Calculations on FeCdMg14Si8O32 (space group P-1) with r²SCAN+U yield a G-modulus of 78 GPa and an E-modulus of 196 GPa.
With Slack's formula on r²SCAN's elastic constants, we obtain for iron diboride (FeB2) (space group Pnma) a Slack-model lattice thermal conductivity κL at room temperature of 90.8 W m-1 K-1.
With the study of adsorption in HSE06 (starting from r²SCAN+rVV10's structures), we obtain for the (100) surface of MgZn3Te4 (space group P-43m) (remark: at this coverage) a HSE06 ΔE_ads(H) of 1.72 eV.
With an optimally tuned hybrid (PBE-based, with a spin-orbit correction), we obtain for h-yttrium indate a min. direct gap minus Eg (optimally tuned hybrid DFT) of 0.28 eV.
Calculations on SrGa2O4 (space group P21/c) with hybrid DFT (HSE06) yield a volume per atom of 14.5 Å3/atom. Measurements on SrGa2O4 (P21/c) find a volume of 14.42 Å³/atom (diffraction).
With r²SCAN+rVV10, we obtain for Sc6Sb5Se (space group C2/m) (remark: 100% if the elements aren't told apart) a fraction of the Wulff shape covered by the predominant {hkl} family of 67 %.
With DFT (r2SCAN), we obtain for an Al2CaSi2(10-11) slab (space group P-3m1) (slab: large) an energy of adsorption of NH3 (r²SCAN meta-GGA) of -0.96 eV.
Calculations on Bf-titanium monoboride with r²SCAN+rVV10 yield a density ρ of 4.63 g/cm³, an atomization energy per atom of 6.51 eV/atom and a total density of states (TDOS) at EF of 0.459 per eV per atom. Experimentally, TiB (Pnma) has a cohesive energy of 279 kcal/mol (298 K). Experimentally, TiB (orthorhombic, Pnma) has a density of 4.56 g/cm³ (theoretical (X-ray) density).
Calculations on Mg3In2Se6 (space group R3) with r²SCAN+rVV10 yield a formation enthalpy of -1.08 eV/atom.
With DFT (r2SCAN), we obtain for tetralithium diphosphate (Li4P2O7) (space group P-1) a formation enthalpy of -2.54 eV/atom.
Calculations on the (110) face of zinc(II) fluoride (ZnF2) (space group Pbcn) with r²SCAN+rVV10 yield an ionization potential (IP) of 8.50 eV.
Calculations on a neutral N vacancy defect in Pt2Zr4N (space group Fd-3m) with DFT (r2SCAN) yield a change in total cell magnetization due to one vacancy of 0.00 μ_B.
Calculations on the (11-2) surface of Ag7Al3 (space group C2/m) with DFT (r2SCAN) yield a work function Φ of 4.66 eV.
Calculations on Pt5SrSi12 (space group C2/m) with DFT (r2SCAN) yield a density ρ of 7.67 g/cm³, a formation energy ΔEcp relative to the most competing phases of 15 meV/atom, an atomization energy per atom of 5.29 eV/atom and a total density of states (TDOS) at EF of 0.16 per eV per atom.
Calculations on Ni4Ga3Ge (space group R3) with DFT (r2SCAN) yield a K0 of 164 GPa.
With r²SCAN+rVV10, we obtain for ZrK4S4 (space group P42/nmc) a volume per atom of 30.8 Å3/atom.
With DFT (r2SCAN), we obtain for Al5Rh3 (space group Cmmm) a K0 of 175 GPa.
Calculations on HgAg2SI2 (space group Cmc21) with r²SCAN+rVV10 yield a density ρ of 6.34 g/cm³, a formation energy ΔEcp relative to the most competing phases of 5 meV/atom and an atomization energy per atom of 2.44 eV/atom. In experiments on HgAg2SI2 (orthorhombic), the density is 6.35 g/cm³ (X-ray density).
With DFT (r2SCAN), we obtain for a TiAgLiF6(10-11) slab (space group P-31c) a surface energy per unit area of 0.32 J m⁻².
Calculations on InSbSe (space group Pm) with DD-r²SCANH with spin-orbit coupling yield a calculated band gap of 1.55 eV.
With r²SCAN+U, we obtain for kutnahorite (CaMnC2O6) a density ρ of 3.17 g/cm³ and a formation energy ΔEcp relative to the most competing phases of -1 meV/atom. When CaMnC2O6 (R-3) is measured, the density is 3.1 g/cm³ (kutnahorite).
Calculations on an Ag interstitial in Ba2MgAs2O8 (space group P21/c) with DFT (r2SCAN) yield a change in total cell magnetisation on addition of one silver atom of 0.00 μ_B.
With hybrid DFT (HSE06), we obtain for PbCa3Se4 (space group Pmmm) a formation enthalpy of -1.80 eV/atom.
With r²SCAN+rVV10, we obtain for perovskite caesium calcium fluoride a K0 of 58 GPa. When CsCaF3 (Pm-3m) is measured, the bulk modulus is 50.9 GPa (from measured elastic constants).
Calculations on Mo2Ba3O9 (space group R-3c) with DD-r²SCANH with spin-orbit coupling yield a difference between the lowest direct and fundamental band gaps (E_dir − Eg) in DD-r2SCANH of 0.05 eV.
Calculations on ScAl7N8 (space group Cm) with hybrid DFT (HSE06) yield a calculated band gap of 5.35 eV.
Calculations on a Cu interstitial in In4ZnP4S (space group R3m) with the study of a defect (r²SCAN, against HSE06's band edges) yield a formation energy of the defect with the Fermi level at mid-gap, under growth conditions that favour it of 0.81 eV and an interstitial formation energy at mid-gap (elemental reference) of 0.81 eV.
With G0W0 with spin-orbit coupling, we obtain for Zn2HgTe3 (space group Cc) a calculated band gap of 1.28 eV.
Calculations on a columbite-type nickel(II) metavanadate(010) slab with HSE06, as a correction to r²SCAN+U+rVV10 yield a HSE06 ionization potential of 8.75 eV and an EA (HSE06, most stable surface) of 5.72 eV.
With r²SCAN+rVV10, we obtain for a Ga2BaAs2(121) slab (space group P21/c) an ionization potential (IP) of 3.91 eV.
Calculations on RuCoNb (space group I4mm) with DFT (r2SCAN) yield a formation enthalpy of -0.09 eV/atom.
With DFT (r2SCAN), we obtain for a La3SiBr3(110) slab (space group I4132) a surface energy per unit area of 0.47 J m⁻².